Crystal	Space group	System	observed	Theory	Remark	Result
ordered Sn0.125Si0.875	P3m1	+2.4% biaxial strain in the (0001) plane	-	GFN1-xTB (tight binding)	-	elastic strain energy 12.05 meV per atom; mean in-plane stress (negative in compression) 3.390 GPa
Al3SbS4Se2	Cm	-	-	SevenNet-0 (machine-learned potential)	-	G_Hill 10.65 GPa; VRH-averaged elastic modulus E 27.23 GPa; Poisson's ratio (Hill) 0.279; longitudinal wave velocity of the polycrystalline aggregate 3.367 km s⁻¹; S-wave velocity of the polycrystalline material 1.866 km s⁻¹; θD from the mean sound velocity 207.4 K
Al5P4As	I-4m2	at 1 GPa	-	revTPSS	-	atomic volume 21 Å^3/atom
AuRhIn2	P4/mmm	on the lattice of IrRhIn2	-	r²SCAN+rVV10+SOC	-	N(E) within ~0.2 eV of EF 0.333 states/eV per atom; mean Fermi speed 8.650 10⁵ m/s
Ga2NAs	P3m1	+1% biaxial strain in the (0001) plane	-	HSE06	-	N(E) within ~0.2 eV of EF 0.091 states/eV per atom; elastic strain energy 2.134 meV per atom; mean in-plane stress (negative in compression) 2.033 GPa
CaHf2Ir2	I4/mmm	on the lattice of CaNb2Ir2	-	HISS	-	calculated energy band gap 0.0 eV
La4O	Pm-3m	-	-	PET-OMat-S (machine-learned potential)	-	lowest optical phonon frequency at Γ (imaginary shown as negative) 72.68 cm⁻¹
Ca2Ga3Si	Cm	-	-	PBEsol	-	lowest optical phonon frequency at Γ (imaginary shown as negative) 90.38 cm⁻¹; electron-phonon interaction constant lambda 0.584; average distance an electron travels between collisions at 300 K 4.699 nm
PbZnSe2	Cm	-	-	PET-OMAD-S (machine-learned potential)	-	lowest optical phonon frequency at Γ (imaginary shown as negative) 32.10 cm⁻¹
Pb3S2Se	Immm	-	-	r2SCAN	without LO-TO splitting	top zone-centre optical mode 202 cm⁻¹
RhNi2Sn	P4/mmm	-	-	WC	-	N(E) within ~0.2 eV of EF 1.087 states/eV per atom; mean Fermi speed 2.131 10⁵ m/s; spin polarization near the Fermi level -17.98 %; highest spin magnetic moment among all atomic sites 0.190 Bohr magnetons
HfNb4	R-3m	on the lattice of TiNb4	-	OFR2	-	N(E) within ~0.2 eV of EF 1.353 states/eV per atom
AuBiS2	R-3m	-1.5% biaxial strain in the (0001) plane	-	N12	without LO-TO splitting	top zone-centre optical mode 385 cm⁻¹
CaSnTe2	R-3m	-	-	PBEsol	-	lowest optical phonon frequency at Γ (imaginary shown as negative) 70.54 cm⁻¹
Ba2Ag5BiS6	C2/m	-	-	PBEsol	-	bulk modulus B0 61 GPa
ordered Cu3Te1.5Se0.5	R3	-	-	PBEsol	-	bulk modulus B0 77 GPa
Bi5SbWO12	P1	-	-	MACE-MPA-0 (machine-learned potential)	-	atomic volume 16 Å^3/atom
InGaCdO4	R3m	-	-	PBEsol	-	atomic volume 13 Å^3/atom
wolframite-type InVO4	P2/c	+3% biaxial strain in the (001) plane	unstrained InVO4 (Cmcm): volume = 13.53 Å³/atom (diffraction)	r2SCAN	-	atomic volume 11 Å^3/atom
Ti2PtAu	P4/mmm	-	-	r2SCAN	-	formation energy per atom -0.6 eV atom⁻¹
SrN3Cl	P21/m	-	-	DD-r²SCANH	-	calculated min. direct gap 7.385 eV
YRu	Pm-3m	-	-	OFR2	-	N(E) within ~0.2 eV of EF 0.826 states/eV per atom; mean Fermi speed 5.798 10⁵ m/s; directionally averaged bare plasma frequency 7.008 eV; ρ0λ averaged over transport directions 7.697 10⁻¹⁶ Ω m²
HfAsSb	P4/nmm	-	-	HSE06	-	calculated energy band gap 0.0 eV
IrPtGe4	P4/mmm	-	-	PBEsol	-	C33 176.8 GPa; C44 32.38 GPa; Poisson's ratio (Hill) 0.407; longitudinal wave velocity of the polycrystalline aggregate 4.170 km s⁻¹; S-wave velocity of the polycrystalline material 1.654 km s⁻¹; θD from the mean sound velocity 215.1 K
Al5InAs6	P-31m	-	-	r2SCAN	-	atomic volume 19 Å^3/atom
Cd2Zn2S3Se	Pmm2	-	-	r2SCAN	without LO-TO splitting	top zone-centre optical mode 309 cm⁻¹
KNa2Hg3SbP	R3m	-	-	r2SCAN	without LO-TO splitting	top zone-centre optical mode 266 cm⁻¹
La2PdZnAs2O2	P-4m2	+1.6% biaxial strain in the (110) plane	-	HSE06	-	atomic volume 19 Å^3/atom
ZnPbGeO4	Pmc21	-	-	r2SCAN	-	N(E) within ~0.4 eV of EF 0.139 states/eV per atom
Ni6InSb	P-6m2	on the lattice of Pd6InSb	-	HSE06	-	calculated energy band gap 0.0 eV
PdPbF6	R-3	-	-	GW (G0W0@HSE06)	-	calculated energy band gap 5.3 eV
ordered BaS0.2Se0.8	Immm	+2.4% uniaxial strain along [010], other dimensions held	-	HSE06	-	calculated energy band gap 2.9 eV